ordered Ga0.6Al0.4P (Cm)
functional: HSE06@PBE
theoretical smallest direct gap: 2.759 eV

Ge4S2SeTe (Cm)
functional: RPBE
remark: doubtful: it relaxed to a cell whose proportions differ from the given one's by over 8%
theoretical smallest direct gap: 0.796 eV

ordered ZnS0.5Se0.5 (P-4m2), under biaxial strain of -0.8% in the (001) plane
functional: DFT (PBEsol)
theoretical smallest direct gap: 1.547 eV

wurtzite MgTe (P63mc), +0.75% biaxial strain in the (0001) plane
functional: HSE06@PBE
theoretical smallest direct gap: 3.049 eV
experimental value: unstrained MgTe (β, wurtzite, P63mc): band gap 3.49 eV (direct)

B-tantalum(V) oxide, under biaxial strain of +2.4% in the (001) plane
functional: HSE06@PBE
theoretical smallest direct gap: 5.026 eV
experimental value: unstrained Ta2O5 (Amm2): band gap 4.0 eV (powder, diffuse reflectance)

ordered LiTa0.5Nb0.5O3 (R3), under biaxial strain of +0.75% in the (10-10) plane
functional: HSE06@PBE
theoretical smallest direct gap: 6.071 eV

tantalum dioxyfluoride (P42/mmc)
functional: HSE06@PBE
theoretical smallest direct gap: 4.351 eV
experimental value: TaO2F (Pm-3m): optical gap 4.1 eV (powder, diffuse reflectance)

ordered In0.25Ga0.25Al0.5N (Pm), under biaxial strain of +2.25% in the (010) plane
functional: HSE06@PBE
theoretical smallest direct gap: 2.500 eV

ordered In0.2Ga0.8P0.6Sb0.4 (Cm)
functional: DFT (PBE)
remark: doubtful: the gap is so narrow that the bands may be crossed or inverted
theoretical smallest direct gap: 0.099 eV

ordered Ga2.5Al0.5N2P (Cm), +2% biaxial strain parallel to (001), zero out-of-plane strain
functional: MS2
remark: doubtful: the gap is so narrow that the bands may be crossed or inverted
theoretical smallest direct gap: 0.128 eV

Cu2ScGaO4 (P-3m1)
functional: r2SCAN meta-GGA
theoretical smallest direct gap: 2.015 eV

BaSc2TiO6 (R32), at 10 GPa
functional: DFT (PBEsol)
theoretical smallest direct gap: 2.164 eV

ordered BaCd0.5Hg0.5Se2 (Pmn21), lattice fixed to that of Ba2CdHgS4
functional: HSE06@PBE
theoretical smallest direct gap: 1.835 eV

CuBiSCl2 (Cmcm)
functional: HSE06 hybrid DFT
theoretical smallest direct gap: 1.619 eV
experimental value: band gap 1.44 eV (polycrystal, optical transmission)

thallous chloride (Fm-3m)
functional: GLLB-SC
theoretical smallest direct gap: 4.654 eV
experimental value: TlCl (Pm-3m): smallest direct gap 3.42 eV

MgCd2SeTe2 (P3m1), uniaxial strain ε = -0.8% along [1-100]
functional: BLYP
theoretical smallest direct gap: 0.602 eV

ordered Mg0.5Zn0.5Sc2O4 (F-43m)
functional: revPBE
theoretical smallest direct gap: 3.761 eV

ordered Hg0.375Zn0.625S (P3m1)
functional: GLLB-SC
theoretical smallest direct gap: 1.330 eV

ordered Zr0.5Ti0.5O2 (Pc), uniaxial strain ε = +0.75% along [100]
functional: DFT (PBEsol)
theoretical smallest direct gap: 2.925 eV
experimental value: unstrained Zr0.5Ti0.5O2 (alloy, Pbcn): band gap 3.65 eV (diffuse reflectance at room temperature)

TaNbO5 (Cmcm)
functional: HSE06 hybrid DFT
theoretical smallest direct gap: 2.687 eV

ZnO (F-43m), at 3 GPa
functional: PW91
theoretical smallest direct gap: 0.661 eV
experimental value: ZnO (zinc blende, F-43m) at ambient pressure: band gap 3.27 eV

InGaZnO4 (R3m)
functional: AM05
theoretical smallest direct gap: 1.168 eV
experimental value: InGaZnO4 (R-3m): band gap 3.27 eV (powder, optical gap)

cubic indium germanate, under biaxial strain of +2.4% in the (001) plane
functional: HSE06@PBE
theoretical smallest direct gap: 2.565 eV
experimental value: unstrained In2Ge2O7 (C2/m): band gap 4.43 eV

cesium lead trichloride (R3m), under biaxial strain of -1% in the (0001) plane
functional: HSE06@PBE
theoretical smallest direct gap: 2.524 eV

TiSnS3Se (P3m1)
functional: rVV10
remark: doubtful: the gap is so narrow that the bands may be crossed or inverted
theoretical smallest direct gap: 0.253 eV

InBN2 (R3m), at 10 GPa
functional: GW (G₀W₀@PBE)
theoretical smallest direct gap: 1.692 eV

KCuO (I4/mmm)
functional: HSE06 hybrid DFT
theoretical smallest direct gap: 2.984 eV

LaYSc2O6 (R32), at 2 GPa
functional: DFT (PBE)
theoretical smallest direct gap: 3.977 eV

InAl2P3 (P3m1), -3.6% biaxial strain parallel to (0001), zero out-of-plane strain
functional: HSE06 hybrid DFT
theoretical smallest direct gap: 2.967 eV

SnSi5 (C2/m)
functional: DFT (PBE)
theoretical smallest direct gap: 0.593 eV

ordered W0.5Mo0.5Se2, 2D sheet, -0.5% equibiaxial in-plane strain
functional: PBE+SOC
theoretical smallest direct gap: 1.369 eV

AgInSnO4 (Pmc21)
functional: r2SCAN meta-GGA
theoretical smallest direct gap: 0.522 eV